Compound  Symmetry  System  Functional  Remark  Result  measured
boron nitride  Fmm2, No. 42  -  LDA  -  hole mass (harmonic mean over directions) 0.910 m_e  -
fluorite-type chromium dihydride  -  zirconium substitutional on chromium, 1-in-8 replacement  revTPSS  not the ground state; doubtful: it includes the strain energy of another functional's geometry  substitution energy -2.3 eV  -
RuIrNiSi₆  Imm2, No. 44  (100) surface plane, t_film = 3.9 Å  PBEsol  -  surface energy 1.5 J/m2  -
SiGe₂N₄  P2₁/m, No. 11  -  LDA  -  volume 11 Å³/atom  -
SnCdTe2  R-3m  (11-20) surface, 8.6 Å film  LDA  -  mean distance to the nearest neighbour 2.835 Å; distance between the film's outermost nuclei 7.031 Å; shortest distance between two atoms 2.804 Å  -
PtPd₄  R-3m, No. 166  -  PBEsol  doubtful  density of states within about 0.4 eV of the Fermi level 1.586 states/eV per atom  -
SnGeO4  Cmmm  -  rVV10  -  calculated band gap 0.4 eV  -
rutile vanadium dioxide  P4₂/mnm, No. 136  neutral lithium at an interstitial site, 24-atom cell, V-rich growth conditions  r²SCAN  doubtful: it includes the strain energy of another functional's geometry  formation energy -1.9 eV  -
MoW₂N₃  R32, No. 155  neutral vacant molybdenum site, 24-atom simulation cell, with respect to the elemental phases  PBE  doubtful: it includes the strain energy of another functional's geometry  formation energy -1.9 eV  -
antifluorite diberyllium boride  -  (111) surface plane, t_film = 13.2 Å  r2SCAN+D3(BJ)  -  density of states within about 0.2 eV of the Fermi level 0.355 states/eV per atom  -
hcp germanium  P6₃/mmc, No. 194  -  r²SCAN  -  density of states within about 0.2 eV of the Fermi level 0.406 states/eV per atom; mean Fermi velocity 15.25 10⁵ m/s  -
wurtzite aluminum arsenide  P6₃mc, No. 186  (10-10) surface plane, t_film = 6.9 Å  HSE03  -  calculated smallest direct gap 2.232 eV  bulk AlAs (zincblende, F-43m): smallest direct gap = 3.02 eV (300 K, earlier measurement quoted from literature)
alpha-aluminum hydride  -  (11-20) surface plane, t_film = 4.5 Å  PBEsol+D3(BJ)  doubtful: it includes the strain energy of another functional's geometry  surface energy 0.8 J/m2  -
Pd₄TeS₇  R3, No. 146  -  PBE  -  density of states within about 0.4 eV of the Fermi level 0.545 states/eV per atom  -
tetragonal LaVO4  I41/amd  -  PBEsol  -  calculated smallest direct gap 2.978 eV  -
CoNiGeSi  P2₁, No. 4  (100) surface plane, t_film = 4.6 Å  PBE  -  mean distance to the nearest neighbour 2.285 Å; distance between the film's outermost nuclei 2.693 Å; shortest distance between two atoms 2.278 Å  -